{"formula": "sodium bismuth titanate (NaBiTi2O6)", "sg": "P4mm, no. 99", "xc": "MACE-MPA-0+D3(BJ) (machine-learned potential)", "remark": "doubtful: it relaxed to a cell whose proportions differ from the given one's by over 8%", "shear modulus (Hill average) [GPa]": 28.35, "Young's modulus (Hill average) [GPa]": 75.34, "elastic constant C11 [GPa]": 234.6, "elastic constant C12 [GPa]": 56.91, "elastic constant C13 [GPa]": 67.73, "elastic constant C33 [GPa]": 50.89}
{"formula": "Ge2NbAsTe5", "sg": "P3m1, no. 156", "xc": "r2SCAN+rVV10", "density of states within about 0.2 eV of the Fermi level [states/eV per atom]": 0.489}
{"formula": "Ta2W2MoS10", "case": "sheet", "xc": "r2SCAN+SOC", "remark": "doubtful: it includes the strain energy of another functional's geometry", "energy of formation [eV/atom]": -1.0}
{"formula": "disilicon carbide (Si2C)", "sg": "P3m1, no. 156", "xc": "SCAN", "remark": "doubtful: it includes the strain energy of another functional's geometry", "energy of formation [eV/atom]": 0.1}
{"formula": "CoPtB2", "sg": "Amm2, no. 38", "xc": "PBE", "density of states within about 0.2 eV of the Fermi level [states/eV per atom]": 0.445, "mean Fermi velocity [10⁵ m/s]": 3.819}
{"formula": "Ge2Ga2O5", "sg": "P-3m1, no. 164", "xc": "GW (G0W0 from PBE)", "computed band gap [eV]": 1.1}
{"formula": "WZ gallium arsenide", "case": "-3% equibiaxial strain in (0001)", "xc": "GFN1-xTB (tight binding)", "lowest optical phonon at the zone centre (negative if imaginary) [cm⁻¹]": 43.63}
{"formula": "HfSnGe2O8", "sg": "Cmm2, no. 35", "xc": "PBEsol", "bulk modulus [GPa]": 214}
{"formula": "VNiSi", "sg": "F-43m, no. 216", "xc": "PBE", "volume [Å³/atom]": 14}
{"formula": "pyrochlore bismuth pyrotitanate", "xc": "PBE0", "computed smallest direct gap [eV]": 4.611, "expt.": "band gap = 2.9 eV (powder)"}
{"formula": "tetragonal PbTiO3", "sg": "P4mm", "xc": "GW (G0W0 from PBE)", "computed band gap [eV]": 3.5}
{"formula": "Ga6N5P", "sg": "P3m1, no. 156", "case": "+1% equibiaxial strain in (0001)", "xc": "PBEsol", "density of states within about 0.4 eV of the Fermi level [states/eV per atom]": 0.044, "energy relative to the unstrained cell [meV/atom]": 2.528, "mean in-plane stress, positive in tension [GPa]": 3.277}
{"formula": "HfSeS", "sg": "P-3m1", "case": "-3% biaxial strain in the (0001) plane", "xc": "PET-OMat-S+D3(BJ) (machine-learned potential)", "energy relative to the unstrained cell [meV/atom]": 19.59, "mean in-plane stress, positive in tension [GPa]": -4.822}
{"formula": "Pb3CdTe4", "sg": "Imma, no. 74", "xc": "r2SCAN", "energy of formation [eV/atom]": -0.5}
{"formula": "wolframite-type magnesium tungstate", "case": "+1.6% equibiaxial strain in (100)", "xc": "PET-OMat-S+D3(BJ) (machine-learned potential)", "volume [Å³/atom]": 11, "expt.": "unstrained MgWO4 (P2/c): volume = 10.98 Å³/atom (diffraction)"}
{"formula": "HfMo2N3", "sg": "Cm, no. 8", "xc": "PET-MAD-S 1.6 (machine-learned potential)", "elastic Debye temperature [K]": 565.6}